First-principles data

Ca2LaYGa4Si4 (space group C2/m)
functional: DFT-HSE06
computed bandgap: 0.00 eV

Pb3SeTe2 (space group P4/nmm), (001) surface, 18.8 Å film
functional: DFT-HSE06
computed bandgap: 1.14 eV

Ti₂Co₂Cu (space group P4/mbm), (100) surface, 6.7-Å-thick slab
functional: DFT (LDA)
computed bandgap: 0.00 eV

Pb4CdS2Se3 (space group Cm)
functional: DFT-HSE06
computed bandgap: 0.87 eV

ScPdIn2 (space group Cmcm), (001) surface, 7.3 Å film
functional: HSE12s
computed bandgap: 0.00 eV

YTaN₂O (space group Pmc2₁)
functional: HISS+SOC
computed bandgap: 4.16 eV
lab value: YTaN2O (alloy, Pnma): band gap = 2.1 eV (diffuse reflectance)

CdHg₄SeTe₄ (space group Imm2)
functional: DFT (LDA)
computed bandgap: 0.00 eV

HfTiNbPd (space group P4mm)
functional: MVS
computed bandgap: 0.00 eV

Mg₃SSe₂ (space group Immm), (100) surface, 5.7-Å-thick slab
functional: DFT-HSE06
computed bandgap: 1.19 eV

Ti₂Ag₃AuGa₂ (space group P4mm)
functional: DFT-r2SCAN
computed bandgap: 0.00 eV

ScZr₅N₆ (space group C2/m), (010) surface, 4.8-Å-thick slab
functional: DFT-HSE06
computed bandgap: 0.00 eV

UPO₄Cl (space group Cmcm)
functional: DFT-HSE06
remark: doubtful
computed bandgap: 2.58 eV

FeZn (space group P4/mmm)
functional: DFT-HSE06
computed bandgap: 0.00 eV

Mg₃RhPt₂ (space group P-3m1), (10-10) surface, 7.6-Å-thick slab
functional: DFT-HSE06
computed bandgap: 0.00 eV

Ag₂SiTe₃ (space group Cc), (010) surface, 19.9-Å-thick slab
functional: DFT-HSE06
computed bandgap: 1.36 eV

Sn₅S₆ (space group C2/m), (010) surface, 5.6-Å-thick slab
functional: DFT-r2SCAN
computed bandgap: 0.00 eV

TaSeS (space group Cm)
functional: HSE06+D3(BJ)
computed bandgap: 0.00 eV
lab value: TaSeS (phase not stated): band gap = 0 eV (a metal, no gap)

W₂Nb₂VCr₃C₆ (space group Pm)
functional: HSEsol
computed bandgap: 0.00 eV

CeTeCl (space group P4/nmm), (100) surface, 4.4 Å film
functional: DFT-PBEsol
remark: doubtful: the gap is so narrow that the bands may be crossed or inverted
computed bandgap: 0.07 eV

Ni3Al2ZnGa (space group C2/m)
functional: SCAN
computed bandgap: 0.00 eV

BaCdBiF, (100)-cut slab, slab thickness of about 9 Å, surface indexed in the ordered cell
functional: DFT-HSE06
computed bandgap: 0.96 eV

ordered Ge₀.₅Si₀.₅O₂ (space group Cmmm), (010) surface, 15.3-Å-thick slab
functional: DFT-PBEsol
computed bandgap: 2.28 eV

Cu3Si, (0001) film, about 8 Å thick, with Au for the outermost Cu
functional: DFT-HSE06
computed bandgap: 0.00 eV

Sc₂GeSe (space group R-3m), (10-10) surface, 6.6-Å-thick slab
functional: DFT-HSE06
computed bandgap: 0.00 eV

Ca₂MgAsSb (space group Cmc2₁), (100) surface, 4.4-Å-thick slab
functional: DFT-HSE06
computed bandgap: 1.02 eV

In₄AlGa₇P₆As₆ (space group P1)
functional: PBE0
computed bandgap: 1.88 eV

Y₄Ir₂Pd (space group R-3m)
functional: rVV10
computed bandgap: 0.00 eV

Au2MgSiS3Se (space group Cm)
functional: DFT-HSE06
computed bandgap: 1.93 eV

PbS (space group P63/mmc), (11-20) surface, 12.2 Å film
functional: DFT (LDA)
computed bandgap: 0.43 eV
lab value: bulk PbS (Fm-3m): band gap = 0.39 eV (300 K)

La2Pd2SiGe3 (space group Amm2)
functional: DFT-HSE06
computed bandgap: 0.00 eV

NdSF (space group P4/nmm)
functional: HSE12s
computed bandgap: 2.07 eV
lab value: optical gap = 2.6 eV (tetragonal, PbFCl type, diffuse reflectance)

Ta3Mn3Co3AlGa2 (space group Imm2)
functional: v2-sregTM
computed bandgap: 0.23 eV